Calculated properties

Cu3 Pt1 (P-6m2) / PBEsol / theoretical density: 12.76 g/cc / mean nearest-neighbour distance: 2.537 Å / cell parameter a: 2.632 Å / cell parameter along the c axis: 8.369 Å / average nearest-neighbor distance at the 12-coordinate Pt site: 2.650 Å
wurtzite ZnO (P6$_3$mc) / PBE / CBM effective mass: 0.15 m0; vs experiment: electron mass = 0.24 m_e (298 K)
Al1 N2 W1 (P3m1) / PBEsol / N(E) within ~0.2 eV of E$_F$: 0.661 states/eV per atom / mean Fermi velocity ⟨v$_F$⟩: 2.471 10⁵ m/s / G$_H$: 103.2 GPa / E$_{VRH}$: 272.5 GPa / elastic stiffness coefficient c$_{11}$: 388.0 GPa / elastic stiffness coefficient c$_{12}$: 159.4 GPa
cubic ZnTe / MACE-MPA-0 (machine-learned potential) / average volume per atom: 29.9 Å³ per atom; vs experiment: volume = 28.08 Å³/atom (diffraction)
B1 Mo1 (P-6m2) / WC / calculated electronic band gap: 0.00 eV; vs experiment: B1 Mo1 (β, Cmcm): band gap = 0 eV (metallic, no gap)
Ga1 In1 N3 Sc1 (P3m1) / B3LYP / calculated lowest direct band-gap energy E$_{dir}$: 3.373 eV
H1 N1 Sr2 (R-3m) / PET-OMAD-S (machine-learned potential) / average volume per atom: 19.1 Å³ per atom
γ-MoC / LDA / N(E) within ~0.2 eV of E$_F$: 0.209 states/eV per atom / mean Fermi velocity ⟨v$_F$⟩: 5.778 10⁵ m/s
defect chalcopyrite CdGa$_2$Se$_4$ (I-4), in the unit cell of CdAl$_2$Se$_4$ / PBE0@PBE / calculated lowest direct band-gap energy E$_{dir}$: 2.973 eV; vs experiment: unstrained CdGa2Se4 (I-4): smallest direct gap = 2.5 eV (photoconductivity)
C4 Hf1 Nb2 Ta1 (I-4m2) / PBEsol / N(E) within ~0.2 eV of E$_F$: 0.305 states/eV per atom / G$_H$: 223.4 GPa / E$_{VRH}$: 540.0 GPa / elastic stiffness coefficient c$_{11}$: 703.5 GPa / elastic stiffness coefficient c$_{12}$: 107.8 GPa / elastic stiffness coefficient c$_{13}$: 111.7 GPa
MoSiAs (P4/nmm) / r2SCAN / average volume per atom: 15.4 Å³ per atom
As1 B2 Sb1 (R3m), ε_[0001] = -1.5%, uniaxial / PBEsol / bulk elastic modulus: 125 GPa
tetragonal LaC2 (I4/mmm), +2.4% biaxial strain in the (001) plane / r2SCAN / N(E) within ~0.2 eV of E$_F$: 0.342 states/eV per atom / mean Fermi velocity ⟨v$_F$⟩: 7.310 10⁵ m/s / free-carrier plasma energy averaged over all directions: 5.528 eV / Drude plasma frequency for light polarized in the basal plane: 4.976 eV / c-axis Drude plasma frequency: 6.491 eV / orientationally averaged ρλ figure of merit: 13.26 10⁻¹⁶ Ω m²
Mg3 O4 Zn1 (Pm-3m), -3% biaxial strain in (001), no Poisson relaxation / PET-MAD-S 1.6 (machine-learned potential) / energy relative to the unstrained structure: 22.75 meV/atom / mean in-plane stress σ$_∥$ (positive = tensile): -14.22 GPa
TiTaN2 (P-6m2), on the lattice of HfTaN2 / PBE / N(E) within ~0.2 eV of E$_F$: 0.510 states/eV per atom / mean Fermi velocity ⟨v$_F$⟩: 3.361 10⁵ m/s
cubic ZnS, ε_[111] = +0.75%, uniaxial / MACE-MPA-0 (machine-learned potential) / average volume per atom: 20.3 Å³ per atom; vs experiment: unstrained ZnS (F-43m): volume = 19.84 Å³/atom (diffraction)